DFT results

crystal, symmetry, case, method, remark, volume [Å³/atom], measured
Ir₆WNb, P-6m2, uniaxial [0001] strain of -1%, PBEsol, -, 14.4, -
AlGaN₂, P4/mmm, uniaxial [001] strain of -2%, PBE, -, 9.1, -
Cu₂TiZr, Cm, -, PBEsol, -, 15.3, -
VLiK₂S₄, Fddd, "(001) biaxial strain, ε = -1%", PBEsol, -, 24.6, -
cuprite (Cu₂O), -, uniaxial [111] strain of +1.5%, PBE, -, 13.3, unstrained Cu2O (Pn-3m): volume = 12.97 Å³/atom (diffraction)
NbFeBa₂O₆, P4/mmm, -, MACE-MPA-0 (machine-learned potential), not the ground state, 14.0, -
AlGa₂PAs₂, P3m1, "(11-20) biaxial strain, ε = -0.75%", MACE-MPA-0 (machine-learned potential), -, 22.3, -
Ba2Zn3As2O2, I4/mmm, -, PBEsol, -, 18.6, -
MgNiO2, P-3m1, -, MACE-MPA-0 (machine-learned potential), -, 9.7, -
Hf₂N, P4₂/mnm, pressurized to 4 GPa, PET-MAD-S 1.6 (machine-learned potential), -, 15.0, -
Sn₂SeTe, R-3m, -, MACE-MPA-0 (machine-learned potential), -, 30.1, -
Sn₈CuAu, C222, uniaxial [100] strain of -1%, PBEsol, -, 24.0, -
LuAlZrO5, Amm2, at 6 GPa, MACE-MPA-0 (machine-learned potential), -, 12.9, -
Zn3MoN4, Pmn21, -, PBEsol, -, 12.0, "volume = 12.33 Å³/atom (295 K, diffraction)"
cubic SrVO3, Pm-3m, -, MACE-MPA-0 (machine-learned potential), -, 12.1, volume = 11.33 Å³/atom (diffraction)
TiSi₂O₆, C222, "P2 site ordering, fraction of unlike pairs = 67%", SevenNet-l3i5 (machine-learned potential), -, 16.0, -
AuAlO2, I4mm, at 8 GPa, r²SCAN+D3(BJ), -, 13.2, -
GaSb, -, -, MS2, -, 28.5, -
CuBaF₄, Cmc2₁, uniaxial [100] strain of +1%, PBEsol, -, 14.1, unstrained CuBaF4 (Cmc21): volume = 14.46 Å³/atom (diffraction)
LiCdCoF6, P-31c, no spin, PBE, -, 11.9, -
GeSi₆C₇, R3m, -, PET-OMat-S (machine-learned potential), -, 10.7, -
Ta2Nb3N5, R-3m, -, PET-MAD-S 1.6 (machine-learned potential), -, 10.8, -
CrLaTeO₆, P312, -, r²SCAN, -, 13.4, -
AlIn₂P₃, P-3m1, -, PBEsol, -, 18.9, -
SnCd₄S₃Te₂, I4mm, -, r²SCAN, -, 24.7, -
BiTiBaNaO₆, F-43m, -, r²SCAN+D3(BJ)-ATM, -, 13.2, -
Sn₃Ge₄Si₅, P3m1, -, PET-OMAD-S (machine-learned potential), -, 24.2, -
LuCuBiI, P3m1, -, PET-OMat-S+D3(BJ) (machine-learned potential), -, 29.2, -
TiNbGe4, F222, -3% biaxial strain in the (001) plane, CHGNet 0.3.0 (machine-learned potential), -, 15.9, -
CdPbS₂, R-3m, -, PBE, -, 23.8, -
CuInW2O8, P2, -, PBEsol, -, 11.6, CuInW2O8 (C2/c): volume = 11.68 Å³/atom (diffraction)
Ge₂Al₂Te₅, P-3m1, "(0001) biaxial strain, ε = +2.4%", LDA, -, 26.4, -